PBEsol predicts that Hf6AlSiC4 (space group P-6m2, no. 187) has an average volume per atom of 14.7 Å³/atom. HSE06@PBE predicts that InGa3Al2P6 (space group Cm, no. 8) has a calculated lowest direct band-gap energy E_dir of 2.125 eV. rev-vdW-DF2 predicts that Ti2S3Se (space group P3m1, no. 156) has an average volume per atom of 19.4 Å³/atom. MACE-MPA-0 (machine-learned potential) predicts that BaSrHf2O6 (space group I-42m, no. 121) has an average volume per atom of 14.4 Å³/atom. PBE+D3(BJ) gives BVCSn (space group R3m, no. 160) an average volume per atom of 12.4 Å³/atom. PBEsol predicts that Pt6AgZn (space group P4/mmm, no. 123) has an average volume per atom of 14.9 Å³/atom. PBE gives rock-salt rubidium bromide (space group Fm-3m, no. 225) (+3% biaxial strain in the (110) plane, other dimensions held) (remark: without LO-TO splitting) a top zone-centre optical mode of 69 cm⁻¹. Experiment gives RbBr (Fm-3m) a highest zone-centre phonon of 88 cm⁻¹ (film, far-infrared transmission). PBEsol predicts that HfZr3 (space group P63/mmc, no. 194) (-1.6% biaxial strain in the (0001) plane) has an out-of-plane strain normal to (0001) of 1.315 %. PW91 gives Sr2TiMoS6 (space group I4/m, no. 87) a magnetic moment of 0.10 μB per atom. PBE gives BaCa2PAs (space group P4mm) a lowest ω_opt(Γ) (< 0 if imaginary) of 33.89 cm⁻¹, an average electronic part of the relative permittivity of 6.454 and a static refractive index n(0) averaged over directions of 2.541. PBEsol gives Sr2SbNbO6 (space group I4/m) a volumetric mass density of 5.720 g/cm^3, an average nearest-neighbour interatomic distance of 2.129 Å, a cell parameter a of 5.781 Å, a c lattice constant of 8.440 Å and an average distance from the Sb site to its 6 nearest neighbors of 2.250 Å. PBEsol predicts that ScGaAlN3 (space group I4mm) (-3% biaxial strain in the (001) plane) has an average volume per atom of 9.5 Å³/atom. SevenNet-0 (machine-learned potential) gives CsLaAl2Ge2 (space group Pmm2, no. 25) (-1.2% biaxial strain in the (001) plane) an average volume per atom of 27.0 Å³/atom. PBEsol predicts that SnSi2O6 (space group C222, no. 21) (remark: doubtful: it includes the strain energy of another functional's geometry) has a formation energy of -2.26 eV atom⁻¹. PET-OMat-S (machine-learned potential) predicts that GaB3SbN3 (space group R3m, no. 160) has a K0 of 75 GPa. PBEsol predicts that Ca2VN3 (space group C2/c, no. 15) (at 2 GPa) has a cell parameter a of 5.494 Å, a unit-cell parameter b of 10.27 Å, a c lattice constant of 11.45 Å, a volumetric mass density of 3.566 g/cm^3, an average nearest-neighbour interatomic distance of 1.978 Å and a minimum first-shell coordination distance d_min of N of 1.736 Å. Experimentally, Ca2VN3 (C2/c) has a = 5.595, b = 10.41, c = 11.622 Å (powder, 293 K, diffraction, on the paper's own axes). PBEsol gives AgAu2In3 (space group P3m1, no. 156) (on the lattice of CuAu2In3) an electronic DOS in a window of about ±0.2 eV centered on the Fermi energy of 0.344 states/eV per atom. PBEsol predicts that InGaAlSb3 (space group Imm2) (-0.5% uniaxial strain along [001]) has a cell parameter a of 4.442 Å, a unit-cell parameter b of 4.449 Å, a c lattice constant of 18.60 Å, a volumetric mass density of 5.210 g/cm^3, an average nearest-neighbour interatomic distance of 2.688 Å and a minimum first-shell coordination distance d_min of Ga of 2.663 Å. optB88-vdW predicts that PbHg4Se5 (space group I4/mmm) (at 3 GPa) has an average volume per atom of 24.4 Å³/atom. PBE predicts that ScAlGa6O12 (space group P1) (-0.75% biaxial strain in the (001) plane) has a strain energy per atom of 0.924 meV/atom and a direction-averaged in-plane stress σip (positive for tension) of -1.787 GPa. GFN1-xTB (tight binding) gives zinc-blende aluminum arsenide (space group F-43m, no. 216) (-0.75% uniaxial strain along [111]) a lowest ω_opt(Γ) (< 0 if imaginary) of 339.2 cm⁻¹. PBE predicts that CsLiTaNbO6 (space group R3m, no. 160) has a direction-averaged hole mass mh (harmonic mean) of 1.643 m_e. vdW-DF-C09 gives Ba2SnGeF8 (space group P4mm, no. 99) a direction-averaged hole mass mh (harmonic mean) of 3.485 m_e. PBE gives Y3Al2 (space group P42/mnm, no. 136) (-1.2% uniaxial strain along [001]) an average volume per atom of 25.8 Å³/atom. PBE+D3(BJ) gives Sb4Se3SI4 (space group Pm) a direction-averaged hole mass mh (harmonic mean) of 0.991 m_e. HSE06@PBE gives La5YO9 (space group R3) (+3.6% biaxial strain in the (0001) plane) a calculated energy band gap of 5.29 eV. LDA predicts that HfZrSi2O8 (space group I-4m2, no. 119) (remark: doubtful: it includes the strain energy of another functional's geometry) has a formation energy of -3.58 eV atom⁻¹. LAK gives barium manganese fluoride (space group Cmc21, no. 36) (spins ferromagnetic) a magnetic moment of 0.83 μB per atom. revPBE predicts that Pt3NiSi4 (space group Pm) (+2% biaxial strain in the (001) plane) has a calculated energy band gap of 0.00 eV. PBE+D3(BJ) predicts that ZnAl2SiO6 (space group P-3m1, no. 164) (at 1.5 GPa) has an average volume per atom of 10.1 Å³/atom. PBE gives CrTaC2 (space group P4/mmm, no. 123) a formation energy of -0.22 eV atom⁻¹. PBE+D3(BJ) predicts that WPBr (space group P-6m2, no. 187) has an average volume per atom of 17.8 Å³/atom.